Simulation summary

compound, space group, system, method, remark, result, experimental value
Nb2CN, Imm2, -, PBE, -, a-axis length 3.007 angstrom; lattice parameter b 5.735 angstrom; length of lattice vector c 5.209 angstrom; calculated density 7.832 g/cm3; ⟨dNN⟩ 2.233 angstrom; d_min(C–first shell) 2.240 angstrom, -
Ba2LaTaO6, R-3, +4.5% (0001) biaxial strain, PBE, -, a-axis length 6.465 angstrom; length of lattice vector c 14.40 angstrom; calculated density 6.600 g/cm3; ⟨dNN⟩ 2.245 angstrom; d_min(Ta–first shell) 2.041 angstrom; longest Ta–X distance (X = first-shell neighbor) 2.041 angstrom, -
In2GaPAs2, Imm2, -, PBEsol, -, a-axis length 4.134 angstrom; lattice parameter b 4.152 angstrom; length of lattice vector c 17.72 angstrom; calculated density 5.244 g/cm3; ⟨dNN⟩ 2.514 angstrom, -
CuPt-ordered InP0.5As0.5, -, -, PBEsol, -, a-axis length 4.227 angstrom; length of lattice vector c 20.73 angstrom; calculated density 5.211 g/cm3; ⟨dNN⟩ 2.568 angstrom, -
24R-SiC, R3m, -1% biaxial strain in the (0001) plane, PBEsol, -, a-axis length 3.050 angstrom; length of lattice vector c 60.58 angstrom; calculated density 3.274 g/cm3; ⟨dNN⟩ 1.873 angstrom; d_min(Si–first shell) 1.872 angstrom; longest Si–X distance (X = first-shell neighbor) 1.891 angstrom, "unstrained SiC (21R, R3m): a = 3.073, c = 52.78 Å (300 K); unstrained SiC (6H, P63mc): density 3.21 g/cm³"
ordered Sc0.5Al0.5N, P4/mmm, -, PBEsol, -, a-axis length 3.033 angstrom; length of lattice vector c 4.310 angstrom; calculated density 4.185 g/cm3; ⟨dNN⟩ 2.145 angstrom, -
TiMoN, C2/c, -, PBEsol, -, a-axis length 5.941 angstrom; lattice parameter b 8.013 angstrom; length of lattice vector c 4.144 angstrom; calculated density 7.415 g/cm3; ⟨dNN⟩ 2.025 angstrom, -
Y2ScInN4, I-4m2, -, r2SCAN, -, a-axis length 4.775 angstrom; length of lattice vector c 9.428 angstrom; calculated density 6.081 g/cm3; ⟨dNN⟩ 2.326 angstrom, -
RbFeTa2O7, Pmc2_1, -, PBE+U, -, a-axis length 11.08 angstrom; lattice parameter b 5.147 angstrom; length of lattice vector c 5.339 angstrom, -
Ta2O5, I4/mmm, -, PBEsol, -, a-axis length 5.250 angstrom; length of lattice vector c 9.580 angstrom; calculated density 5.559 g/cm3; ⟨dNN⟩ 1.908 angstrom; d_min(Ta–first shell) 1.887 angstrom; longest Ta–X distance (X = first-shell neighbor) 1.924 angstrom, "Ta2O5 (α, tetragonal): density 8.53 g/cm³ (X-ray)"
MgCdZnTe3, P3m1, -0.5% (0001) biaxial strain, PBE, -, a-axis length 4.521 angstrom; length of lattice vector c 11.24 angstrom; calculated density 4.883 g/cm3; ⟨dNN⟩ 2.755 angstrom; d_min(Mg–first shell) 2.789 angstrom; longest Mg–X distance (X = first-shell neighbor) 2.813 angstrom, -
RuNiAl4, I4/mmm, -0.5% biaxial strain in the (001) plane, PBEsol, -, a-axis length 5.899 angstrom; length of lattice vector c 5.424 angstrom; calculated density 4.710 g/cm3; ⟨dNN⟩ 2.488 angstrom; d_min(Ni–first shell) 2.488 angstrom; longest Ni–X distance (X = first-shell neighbor) 2.712 angstrom, -
ordered In0.375Ga0.625Sb, Pm, under uniaxial strain of +0.5% in the [001] direction, PBE, -, a-axis length 7.811 angstrom; lattice parameter b 4.506 angstrom; length of lattice vector c 15.03 angstrom; calculated density 5.319 g/cm3; ⟨dNN⟩ 2.726 angstrom; d_min(Ga–first shell) 2.674 angstrom, -
Yb, Fm-3m, -, PBEsol, doubtful, a-axis length 5.285 angstrom; calculated density 7.785 g/cm3; ⟨dNN⟩ 3.737 angstrom, "a = 5.46 Å (fcc, 298 K), density 6.96 g/cm³ (fcc)"
MoS2, Pa-3, at 1.5 GPa, rev-vdW-DF2, -, a-axis length 5.896 angstrom; calculated density 5.186 g/cm3; ⟨dNN⟩ 2.426 angstrom, "MoS2 (hexagonal, P63/mmc) at ambient pressure: density 5060 kg/m³ (298 K)"
Cu6InSn, P4/mmm, -, PBE, -, a-axis length 3.869 angstrom; length of lattice vector c 7.763 angstrom; calculated density 8.784 g/cm3; ⟨dNN⟩ 2.736 angstrom; d_min(Sn–first shell) 2.736 angstrom; longest Sn–X distance (X = first-shell neighbor) 2.737 angstrom, -
Mg2AgCd, Fm-3m, under uniaxial strain of +1% in the [111] direction, PBEsol, -, a-axis length 6.719 angstrom; calculated density 5.888 g/cm3; ⟨dNN⟩ 2.901 angstrom; d_min(Cd–first shell) 2.903 angstrom; longest Cd–X distance (X = first-shell neighbor) 2.929 angstrom; strain averaged over the two transverse directions -0.182 %, -
Sr2HfZrO6, Fm-3m, under 15 GPa, PBEsol, -, a-axis length 8.035 angstrom; calculated density 6.927 g/cm3; ⟨dNN⟩ 2.175 angstrom; d_min(Sr–first shell) 2.841 angstrom; longest Sr–X distance (X = first-shell neighbor) 2.841 angstrom; change in cell volume -7.252 %, -
AlIn2Ga3N6, Cm, under uniaxial strain of +0.5% in the [100] direction, PBE, -, a-axis length 5.782 angstrom; lattice parameter b 9.953 angstrom; length of lattice vector c 5.401 angstrom; calculated density 5.875 g/cm3; ⟨dNN⟩ 1.969 angstrom; d_min(Ga–first shell) 1.931 angstrom, -
gamma-InSe, R3m, under uniaxial strain of -0.8% in the [11-20] direction, PBE+D3(BJ), -, a-axis length 4.036 angstrom; length of lattice vector c 24.95 angstrom; calculated density 5.513 g/cm3; ⟨dNN⟩ 2.657 angstrom; d_min(In–first shell) 2.656 angstrom; longest In–X distance (X = first-shell neighbor) 2.793 angstrom, "unstrained InSe (rhombohedral, R3m): density 5.53 g/cm³; unstrained InSe (γ-3R, R3m): a = 4, c = 24.946 Å (single crystal)"
ordered Ga0.5Al0.5As, C222, +1.5% (010) biaxial strain, PBE, -, a-axis length 5.836 angstrom; lattice parameter b 17.02 angstrom; length of lattice vector c 5.838 angstrom; calculated density 4.235 g/cm3; ⟨dNN⟩ 2.500 angstrom; d_min(As–first shell) 2.496 angstrom, -
layered LiCoO2, R-3m, +2% (0001) biaxial strain, PBE, -, a-axis length 2.905 angstrom; length of lattice vector c 13.84 angstrom; calculated density 4.820 g/cm3; ⟨dNN⟩ 1.995 angstrom; d_min(O–first shell) 1.949 angstrom; longest O–X distance (X = first-shell neighbor) 2.130 angstrom, "unstrained LiCoO2 (alpha-NaFeO2 type, R-3m): a = 2.816, c = 14.056 Å; unstrained LiCoO2 (layered rhombohedral, R-3m): density 5.05 g/cm³"
fcc Ir, Fm-3m, under 5 GPa, r2SCAN, -, a-axis length 3.837 angstrom; calculated density 22.60 g/cm3; ⟨dNN⟩ 2.713 angstrom; d_min(Ir–first shell) 2.713 angstrom; longest Ir–X distance (X = first-shell neighbor) 2.713 angstrom; change in cell volume -1.273 %, "Ir (fcc, Fm-3m) at ambient pressure: a = 3.839 Å (298 K), density 22.4 g/cm³ (293 K)"
RuCoNiSi6, P3m1, -, PBEsol, -, a-axis length 3.804 angstrom; length of lattice vector c 9.599 angstrom; calculated density 5.345 g/cm3; ⟨dNN⟩ 2.312 angstrom; d_min(Si–first shell) 2.258 angstrom; longest Si–X distance (X = first-shell neighbor) 2.948 angstrom, -
Ti2NbVO8, Pmmm, -1.5% (001) biaxial strain, PBE, -, a-axis length 2.933 angstrom; lattice parameter b 6.507 angstrom; length of lattice vector c 6.689 angstrom; calculated density 4.782 g/cm3; ⟨dNN⟩ 1.961 angstrom; d_min(Nb–first shell) 1.983 angstrom, -
CoPtPdNi, Pm, +1% (001) biaxial strain, PBEsol, -, a-axis length 5.374 angstrom; lattice parameter b 2.686 angstrom; length of lattice vector c 7.615 angstrom; calculated density 13.53 g/cm3; ⟨dNN⟩ 2.588 angstrom; d_min(Ni–first shell) 2.580 angstrom, -
NiAg2Hg, C2/m, -, PBE, -, a-axis length 10.06 angstrom; lattice parameter b 2.984 angstrom; length of lattice vector c 4.740 angstrom; calculated density 11.61 g/cm3; ⟨dNN⟩ 2.732 angstrom; β (conventional cell) 107.2 °, -
InGaAl3P5, Imm2, -, PBEsol, -, a-axis length 3.918 angstrom; lattice parameter b 3.922 angstrom; length of lattice vector c 27.73 angstrom; calculated density 3.277 g/cm3; ⟨dNN⟩ 2.386 angstrom; d_min(In–first shell) 2.510 angstrom, -
SbI4, Imma, -, PBE+D3(BJ), -, a-axis length 8.413 angstrom; lattice parameter b 8.540 angstrom; length of lattice vector c 10.71 angstrom; calculated density 5.431 g/cm3; ⟨dNN⟩ 3.015 angstrom, -
cubic LaAlO3, Pm-3m, +2.4% (111) biaxial strain, PBEsol, -, a-axis length 3.818 angstrom; calculated density 6.386 g/cm3; ⟨dNN⟩ 2.061 angstrom; d_min(O–first shell) 1.909 angstrom; longest O–X distance (X = first-shell neighbor) 1.909 angstrom; strain component in the direction normal to (111) -1.099 %, "unstrained LaAlO3 (Pm-3m): a = 3.816 Å (diffraction); unstrained LaAlO3 (rhombohedral perovskite, R-3c): density 6.51 g/cm³"
CdSnO3, C2/m, -, PBEsol, doubtful, a-axis length 11.88 angstrom, -
PtFeCo3Ni3, P4mm, -, PBE, -, a-axis length 3.594 angstrom; length of lattice vector c 7.221 angstrom; calculated density 10.75 g/cm3; ⟨dNN⟩ 2.510 angstrom; d_min(Ni–first shell) 2.496 angstrom; longest Ni–X distance (X = first-shell neighbor) 2.616 angstrom, -